Computed values

Cu2PS4 (I-42m, tetragonal)
functional: r2SCAN+D3(BJ)-ATM
electronic DOS in a window of about ±0.2 eV centered on the Fermi energy: 0.899 states/eV per atom

Ba2MnO3 (Immm, orthorhombic), on the lattice of Sr2MnO3
functional: PBEsol
electronic DOS in a window of about ±0.2 eV centered on the Fermi energy: 0.141 states/eV per atom
spin polarization near the Fermi level: -63.67 %
highest spin magnetic moment among all atomic sites: 2.559 Bohr magnetons

Li2AuGa (F-43m, cubic)
functional: LDA
electronic DOS in a window of about ±0.2 eV centered on the Fermi energy: 0.299 states/eV per atom
average Fermi velocity: 10.24 10⁵ m/s

Hf3S3SeTe2 (P31m, trigonal), +2.25% shear strain between [11-20] and [0001]
functional: rVV10
E_strain: 0.377 meV atom⁻¹
shear stress σ_s: 0.198 GPa

antiperovskite La3InO (Pm-3m), at 1.5 GPa
functional: PBEsol
electronic DOS in a window of about ±0.2 eV centered on the Fermi energy: 0.612 states/eV per atom

SrAlSiP3 (P21)
functional: PET-OMAD-S (machine-learned potential)
bulk modulus: 65 GPa

PdSe2 (P21/c)
functional: WC
remark: doubtful: the cell's symmetry or starting geometry may have kept it from a lower structure
V/N: 20.6 Å^3/atom
experimental value: PdSe2 (Pbca): volume 21.20 Å³/atom (diffraction)

Cu5SnSb (P4/mmm, tetragonal)
functional: HSE06
remark: doubtful: it relaxed to a cell whose proportions differ from the given one's by over 8%; without LO-TO splitting
highest-frequency Γ mode without LO–TO splitting: 188 cm^-1

ordered Ba0.2Sr0.8 (R-3m, rhombohedral)
functional: OFR2
E_form: 0.01 eV/atom

ordered Mg0.5Hg0.5S (P3m1, trigonal)
functional: evGW@r2SCAN
calculated lowest direct band-gap energy E_dir: 1.982 eV

TaCu2 (I4/mmm, tetragonal)
functional: PBEsol
ω_p ∥ c: 6.106 eV
directionally averaged resistivity–mean free path product: 5.653 10⁻¹⁶ Ω m²
resistivity–mean free path product in the basal plane: 4.932 10⁻¹⁶ Ω m²
ρλ product along [001]: 7.989 10⁻¹⁶ Ω m²
Poisson's ratio (Hill): 0.371
aggregate compressional wave velocity V_P: 4.476 km/s

LaPtGe (P6_3/mmc, hexagonal)
functional: PBEsol
remark: doubtful
electron-phonon resistivity at 300 K: 104.9 uOhm cm

In2Ga4AlP7 (Imm2, orthorhombic), +2% uniaxial strain along [100]
functional: PBEsol
softest optical mode frequency at q = 0 (negative if unstable): 50.92 cm^-1

silicon(IV) selenide (I-42d, tetragonal), at 1.5 GPa
functional: r2SCAN
lattice constant a: 5.714 Å
c: 9.185 Å
mass density: 4.121 g/cc
mean nearest-neighbour distance: 2.280 Å
distance from selenium to the closest atom in its first coordination shell: 2.280 Å
longest center-to-vertex distance in the Se coordination polyhedron: 2.280 Å
experimental value: SiSe2 (Ibam) at ambient pressure: density 3.65 g/cm³

H5NCl2 (Imm2)
functional: LDA
E_form: -0.92 eV/atom

WGeSi (Cmmm)
functional: PBEsol
bulk modulus: 212 GPa